- BiSc3SeTe5 (Cm): PBE+D3(BJ) mean first-shell distance at the Sc site 2.819 Å
- BiSbS3 (Cm, monoclinic): PBE+D3(BJ) ΔEf -0.4 eV atom⁻¹
- Al2SnGeO6 (R3, rhombohedral), +1.2% biaxial strain parallel to (0001): PBE0@PBE calculated smallest direct gap 3.587 eV
- TlNaO (P63mc, hexagonal), +1% biaxial strain parallel to (0001): WC effective mass of electrons 0.27 m₀
- Y2Si2O7 (P21/m), -1% uniaxial strain along [100]: DFT-PBEsol unit cell dimension a 4.983 Å, b-axis lattice constant 8.070 Å, lattice constant c 7.339 Å, calculated density 4.115 g/cm^3, average nearest-neighbor distance 1.730 Å, shortest O–X distance (X in the first shell) 1.611 Å [experiment: Y2Si2O7 (P21/m): a = 5.036, b = 8.065, c = 7.327 Å (single crystal, single-crystal X-ray diffraction, on the paper's own axes); unstrained Y2Si2O7 (phase not stated): density = 4.06 g/cm³]
- Mo2ZnCdO8 (P2, monoclinic): DFT-PBEsol (remark: doubtful) hole eff. mass (directional harmonic avg.) 1.086 m₀
- 3C-SiC (F-43m, cubic): DFT-PBE Hill shear modulus 186.9 GPa, Hill Young's modulus EH 433.5 GPa, elastic stiffness constant C11 383.4 GPa, elastic stiffness constant C12 126.8 GPa, elastic stiffness constant C44 240.6 GPa [experiment: shear modulus = 192 GPa (zinc blende (3C, beta), quoted earlier experiment), Young's modulus = 400 GPa (β, ceramic), C11 = 399 GPa (3C, Brillouin spectroscopy), C12 = 142 GPa (β, single crystal, 298 K), C44 = 251 GPa (3C, Brillouin spectroscopy)]
- Ti2Si3C5 (P3m1, trigonal), uniaxially strained by +1% along [0001], zero transverse strain: DFT-PBEsol (remark: doubtful) total (electronic + ionic) dielectric constant 18
- HfTi2CN2 (P3m1, trigonal), +2% biaxial strain parallel to (0001): TPSS calculated bandgap energy 0.0 eV
- rock-salt SnTe: DFT-HSE06 (remark: doubtful: the step to a band edge, which was taken from another method's bands, may not hold here) calculated bandgap energy 0.0 eV [experiment: band gap = 0.18 eV]
- BiAgLi2 (Cmcm, orthorhombic): DFT-PBE calculated density 6.295 g/cm^3, average nearest-neighbor distance 2.846 Å, unit cell dimension a 8.241 Å, b-axis lattice constant 7.600 Å, lattice constant c 5.571 Å, Bi-site bond length averaged over the 10 nearest neighbours 3.013 Å
- GeSe, sheet, -1.5% biaxial strain in its plane: AM05 EA 3.4 eV